crystal	symmetry	system	theory	result	expt.
TiMo2NbS8	P3m1	-3% uniaxial strain along [1-100]	LDA	density of states within about 0.4 eV of the Fermi level 0.297 states/eV per atom	-
Se	C2/m	-	PBE	volume 23.1 Å³/atom	Se (P21/c): volume 30.13 Å³/atom (diffraction)
orthorhombic VTi₅O₁₀	Amm2, no. 38	+3% (001) biaxial strain	CHGNet 0.3.0 (machine-learned potential)	volume 12.1 Å³/atom	-
monoclinic Fe₂Sr₂GeO₇	P2₁, no. 4	-	PBE+U	largest spin moment on one atom 4.200 μB	-
monoclinic In₃AlSc₂N₆	P2/m, no. 10	-	PBEsol	formation energy -0.76 eV/atom	-
tetragonal WCaBa₂S₆	I4/m, no. 87	+2% (100) biaxial strain	PBEsol	calculated band gap 0.16 eV	-
moschelite (dimercury diiodide)	-	-	r²SCAN+D3(BJ)	lattice constant a 4.939 Å; lattice constant c 11.77 Å; density 7.576 g/cm³; mean distance to the nearest neighbour 2.696 Å; shortest distance from Hg to its first shell of neighbours 2.626 Å; longest distance from Hg to its first shell of neighbours 2.767 Å	a = 4.933, c = 11.633 Å (diffraction), density 7.64 g/cm³
orthorhombic NbRu₂TiO₈	Cmmm, no. 65	-	HSEsol	largest spin moment on one atom 0.943 μB	-